GGA-PBEsol run on NbCoSn (F-43m), (110) surface, 8.3 Å film finished: work function = 4.36 eV
DFT-LDA run on Cu3Au-type Pt3Zn (111) surface, 4.5 Å slab finished: work function = 5.61 eV
DFT-LDA run on MnPdTe2 (10-10) surface (P-3m1), 3.6 Å slab finished: work function = 4.88 eV
DFT-LDA run on AlBNSb (11-20) surface (R3m), 5.1 Å slab finished: work function = 4.57 eV
PBEsol+D3(BJ) run on theta-Al2Cu (100) surface (I4/mcm), 6.0 Å slab finished: work function = 4.55 eV
PBE+D3(BJ) run on MoTe2 (P21/m), two-dimensional structure, layer count 2 finished: work function = 4.43 eV [observed: MoTe2 (1T' (monoclinic), P21/m): work function = 4.5 eV (film, UPS)]
BLYP run on TaVWSi6 (110) surface (I4mm), 9.0 Å slab finished: work function = 3.62 eV
DFT-LDA run on ScAu2In, slab model of the (110) surface, roughly 7 angstroms thick finished: work function = 4.47 eV